DFT results

When the (110) surface plane of InGaTeO6 in P42nm, No. 102 is calculated with r²SCAN+rVV10 (remark: about 0.7 eV more on a face of like energy), the ionisation potential from a semi-local functional is 8.10 eV and the semilocal EA is 6.54 eV. We ran r2SCAN meta-GGA on Ca3MgSnTe5 in P3m1, No. 156 and found that its shear modulus is 24 GPa and its Young's modulus is 61 GPa. When Th2Ge2SiTe in Cmm2, No. 35 is calculated with r2SCAN meta-GGA, the ρ_calc is 8.55 g/cm^3, the energy relative to competing phases is 12 meV atom⁻¹, the E_coh per atom is 5.31 eV atom⁻¹ and the density of states at the Fermi energy is 0.29 per eV per atom. When LiMoSe2 in P-1, No. 2 is calculated with r²SCAN+rVV10, the net spin moment is 0.00 Bohr magnetons per atom. We ran HSE06 hybrid DFT on MoTe6O6F30 in P-1 and found that its calculated Eg^dir is 4.31 eV. When a neutral Se vacancy in K3Sc3Po2Se4 in C2/m is calculated with r2SCAN meta-GGA, the change in total supercell magnetisation on introducing a vacancy is 1.12 μ_B. We ran HSE06 hybrid DFT on LuInF6 in Pmn21, No. 31 and found that its calculated Eg^dir is 6.98 eV. We ran r2SCAN meta-GGA on Na2ZnSiSe4 in I-42m, No. 121 and found that its average volume per atom is 22.7 Å³ per atom. We ran r2SCAN meta-GGA on Co5Au2Ga2 in I4/mmm and found that its ρ_calc is 11.66 g/cm^3, its energy relative to competing phases is 93 meV atom⁻¹, its E_coh per atom is 4.02 eV atom⁻¹ and its density of states at the Fermi energy is 0.46 per eV per atom. We ran r2SCAN meta-GGA on MnTcO5 in I-4, No. 82 and found that its shear modulus is 29 GPa and its Young's modulus is 65 GPa. When Y3SnN in P63/mmc, No. 194 is calculated with r2SCAN meta-GGA, the shear modulus is 42 GPa and the Young's modulus is 105 GPa. Experiment gives Ag2HgSI2 (Cmc21) a volume of 30.60 Å³/atom (diffraction). We ran r²SCAN+rVV10 on Ag2HgSI2 in Cmc21, No. 36 and found that its average volume per atom is 30.6 Å³ per atom. We ran r²SCAN+U on Bi2CoO4 in P-421c, No. 114 and found that its net spin moment is 0.00 Bohr magnetons per atom. We ran G0W0 with spin-orbit coupling on SrBeBiH in P63mc, No. 186 and found that its calculated bandgap is 1.19 eV. When the (100) surface plane of Ca6ZrO8 in Fm-3m, No. 225 is calculated with r2SCAN meta-GGA, the E_surf is 0.83 J/m^2. When ErY2CuO6 in P1, No. 1 is calculated with r2SCAN meta-GGA, the ρ_calc is 6.60 g/cm^3 and the energy relative to competing phases is 20 meV atom⁻¹. When MgZn3O4 in P-43m, No. 215 is calculated with DD-r²SCANH with spin-orbit coupling, the bandgap difference (lowest direct − fundamental, DD-r2SCANH) is 0.00 eV. When CuInTiS3 in Cmcm, No. 63 is calculated with HSE06 hybrid DFT, the calculated Eg^dir is 0.41 eV and the calculated band gap with SOC is 0.37 eV. When Al5Mo7N14 in Cm is calculated with r2SCAN meta-GGA, the average volume per atom is 9.7 Å³ per atom. When Cd2As2Te in P2221, No. 17 is calculated with r2SCAN meta-GGA, the bulk modulus B0 is 39 GPa. We ran r2SCAN meta-GGA on La2ScZr4S10 in C2/m, No. 12 and found that its formation enthalpy is -2.10 eV atom⁻¹. We ran r²SCAN+rVV10 on La3ZnGaS7 in P63, No. 173 and found that its net spin moment is 0.00 Bohr magnetons per atom. We ran r2SCAN meta-GGA on Ba4IrO7 in P-1, No. 2 and found that its bulk modulus B0 is 78 GPa. We ran r2SCAN meta-GGA on the (130) surface plane of HfZr2C3 in Immm, No. 71 and found that its E_surf is 1.77 J/m^2.